DFT results

rhombohedral AsPSc₂ in R-3m was studied in PBEsol, where its heat of formation equals -1.47 eV per atom.

Within TM, LiCuGa2Se2S2 in C2 (remark: doubtful: it includes the strain energy of another functional's geometry) is found to have a heat of formation of -0.72 eV per atom.

SrSi in Pnma was studied in r2SCAN, where its heat of formation equals -0.54 eV per atom. As measured, SrSi (Cmcm) has a formation enthalpy of -103.4 kJ/mol (powder, 298 K, Knudsen effusion mass spectrometry and weight loss).

orthorhombic Mg₃Pd₃Zn₂ in Immm was studied in r2SCAN, where its heat of formation equals -0.57 eV per atom.

Zr2MoCN in C2 was studied in HSE06, where its heat of formation equals -0.89 eV per atom.

Within r²SCAN+rVV10, MoNi6Al in P4/mmm is found to have a heat of formation of -0.22 eV per atom.

Within r2SCAN, orthorhombic As₅Ga₆P in C222 is found to have a heat of formation of -0.47 eV per atom.

monoclinic O₂Sc₆Se₃Te in C2/m was studied in PBEsol, where its heat of formation equals -1.81 eV per atom.